With r2SCAN+D3(BJ), we obtain for RaAl2Br6 in R3 an average volume per atom of 37 Å3/atom.
With GGA-PBEsol, we obtain for MgY2In in Fm-3m an enthalpy of formation of -0.4 eV per atom.
Calculations on tetragonal LaCoNiAs$_{2}$ in I-4m2 with HSE (remark: doubtful; without LO-TO splitting) yield a highest-frequency Γ mode without LO–TO splitting of 226 cm-1.
Calculations on Ti6Ru2CoNiCu2 in I4mm with HSE yield an enthalpy of formation of -0.4 eV per atom.
Calculations on rhombohedral La$_{2}$PtAl$_{3}$ in R-3m (at 1 GPa) with GGA-PBEsol yield a lowest zone-center optical phonon frequency (negative if imaginary) of 84.86 cm-1.
With HISS, we obtain for monoclinic Ra$_{2}$SrCaBr$_{8}$ in C2/m (+2% uniaxial strain along [010]) an average volume per atom of 36 Å3/atom.
Calculations on ZnInGaTe2Se2 in C2 with PBE0 yield a polycrystalline shear wave velocity of 1.909 km s⁻¹ and a Debye temperature derived from elastic moduli of 204.8 K.
Calculations on Cs2PbO3 in Cmc21 with GGA-PBEsol yield a lattice parameter along the a axis of 11.31 Å, a lattice constant b of 7.708 Å, a unit-cell parameter c of 6.084 Å, a ρ$_{calc}$ of 6.524 g/cc and an average nearest-neighbor distance of 2.386 Å. As measured, it has a = 11.32, b = 7.84, c = 6.05 Å (on the paper's own axes).